β-magnesium arsenide by vdW-DF-C09 -> volume 21.4 Å³ per atom [measured: Mg3As2 (Pn-3m): volume = 22.70 Å³/atom (diffraction)]
CoLi₃O₈P₂ (space group P2₁/m) by PBE+U -> volume 10.1 Å³ per atom
T′-La₂O₄Pd, at a pressure of 2 GPa by PET-OMat-S (machine-learned potential) -> volume 14.9 Å³ per atom [measured: La2O4Pd (I4/mmm) at ambient pressure: volume = 14.82 Å³/atom (diffraction)]
intermetallic Co₂Ag₂Al₃ (space group Cm), uniaxial strain ε = +2% along [001] by PET-OMat-S (machine-learned potential) -> volume 14.8 Å³ per atom
La2ScAlO6 (space group I4/m), -0.8% biaxial strain in the (001) plane by DFT (PBEsol) -> volume 11.7 Å³ per atom
chromium niobium nitride (CrNbN₂) (space group R3̄m) by MACE-MPA-0 (machine-learned potential) -> volume 9.7 Å³ per atom
scheelite strontium tungstate, at a pressure of 8 GPa by DFT (PBE) -> volume 13.8 Å³ per atom
hafnium tantalum nickel silicide (Hf₂TaNi₂Si₃) (space group Cm) by SevenNet-0 (machine-learned potential) -> volume 14.8 Å³ per atom
monoclinic hafnia (space group P2₁/c) by DFT-LDA -> volume 11.0 Å³ per atom [measured: volume = 11.53 Å³/atom (diffraction)]
PtReSe₂Te₂ (space group Pm) by vdW-DF-cx -> volume 23.1 Å³ per atom
BaSnF6 (space group R-3) by DFT (r2SCAN) -> volume 14.5 Å³ per atom
CaO₆SnSrTi (space group Pmmm), at a pressure of 7.5 GPa by DFT (PBEsol) -> volume 11.9 Å³ per atom
PHF2 (space group P212121), at 6 GPa by DFT-LDA -> volume 9.1 Å³ per atom
barium strontium ruthenium oxide (BaSrRuO₄) (space group I4mm), (001) biaxial strain, ε = +1% by DFT (PBEsol) -> volume 14.3 Å³ per atom
L12 Ir₃Nb by CHGNet 0.3.0 (machine-learned potential) -> volume 15.2 Å³ per atom [measured: volume = 14.75 Å³/atom (diffraction)]
vacancy-ordered double perovskite rubidium hexabromostannate (space group Fm3̄m), at a pressure of 3 GPa by DFT (PBEsol) -> volume 29.0 Å³ per atom